Calculated properties

According to HSE06, YHfPt4Si2 (space group P-6m2) (on the lattice of YHfPt4Ga2) has a theoretical band gap of 0.0 eV.
According to r2SCAN, Ni$_{3}$Nb (space group Pmmn, #59) (uniaxial [010] strain of -2%) has a theoretical band gap of 0.0 eV.
According to PBEsol+DMFT, AgNi$_{5}$ (space group Cmmm, #65) has a theoretical band gap of 0.0 eV.
At the HSE12s level, Ag2CdGeS3Se (space group Cm) shows a theoretical band gap of 1.6 eV.
At the HSE06 level, Cu2ZnCl4 (space group P-42m) (on the lattice of Cu2ZnBr4) shows a theoretical band gap of 2.9 eV.
According to r2SCAN, LaPdSn (space group P-62m) (+4.5% uniaxial strain along [11-20], other dimensions held) has a theoretical band gap of 0.0 eV.
At the vdW-DF3-opt2 level, Al$_{3}$N$_{2}$Sb (space group P3m1, #156) shows a theoretical band gap of 0.0 eV.
At the LDA level, InGeGaTe$_{3}$ (space group I4mm, #107) (ε$_{biax}$ = +2% in the (100) plane) shows a theoretical band gap of 0.0 eV.
At the r2SCANh level, ordered Cd$_{0.25}$Zn$_{0.75}$O (space group P$\bar{4}$3m, #215) shows a theoretical band gap of 1.6 eV. Experiment gives Cd0.25Zn0.75O (alloy, P63mc) a band gap of 2.46 eV (film, near-band-edge luminescence).
According to HSE06, Ti$_{4}$TaHf (space group C2/m, #12) has a theoretical band gap of 0.0 eV.
According to PBEsol+DMFT, Al$_{5}$Ni$_{2}$IrRu$_{2}$ (space group P4mm, #99) (uniaxial [100] strain of -3%) has a theoretical band gap of 0.0 eV.
According to HSE06, chalcopyrite copper gallium diselenide has a theoretical band gap of 1.4 eV. As measured, it has a band gap of 1.7 eV (chalcopyrite, 298 K).
According to LDA, lutetium niobate (space group P2/c, #13) has a theoretical band gap of 3.3 eV.
At the PBEsol level, In2S (space group C2/m) shows a theoretical band gap of 0.0 eV.
At the HISS+SOC level, Al$_{4}$Ti (space group I4/m, #87) shows a theoretical band gap of 0.0 eV.
At the r2SCANh level, Ag2SiS3 (space group Cc) (at 2 GPa) shows a theoretical band gap of 2.6 eV.